[BEEF-vdW] HfZrZn in P63/mmc: V/N = 19.9 Å³ per atom
[LDA] Ga3AlSb4 in Amm2: V/N = 27.9 Å³ per atom
[PBEsol] zinc tin trioxide in Amm2: V/N = 16.6 Å³ per atom
[PBE0+SOC] S4SrW in I4_1/a: V/N = 26.6 Å³ per atom
[PET-OMat-S (machine-learned potential)] PbSi7 in Cm: V/N = 22.5 Å³ per atom
[r²SCAN0] Au2GeHgS2Se2 in C2: V/N = 27.2 Å³ per atom
[SevenNet-l3i5 (machine-learned potential)] SiV2 in I4/mcm: V/N = 13.2 Å³ per atom
[HSE06] ditungsten nitride in P6_3/mmc, -0.8% biaxial strain parallel to (0001): V/N = 11.8 Å³ per atom
[PBEsol] HfSiO4 in I41/amd, +0.5% uniaxial strain along [001]: V/N = 10.7 Å³ per atom; vs experimental value: unstrained HfSiO4 (I41/amd): volume 10.73 Å³/atom (diffraction)
[SCAN] AuGa2Zr in P4/mmm: V/N = 17.1 Å³ per atom
[HSE06] K3H2F in Immm: V/N = 21.4 Å³ per atom
[LDA] fcc palladium: V/N = 14.1 Å³ per atom; vs experimental value: volume 14.71 Å³/atom (diffraction)
[PBEsol] CNNbZr in R3m: V/N = 11.5 Å³ per atom
[PBEsol] CCo3Sc in Pm-3m: V/N = 10.6 Å³ per atom
[LDA] MgHgS2 in R-3m: V/N = 23.3 Å³ per atom
[HSE06] C2HfNb3P2 in P3m1: V/N = 13.7 Å³ per atom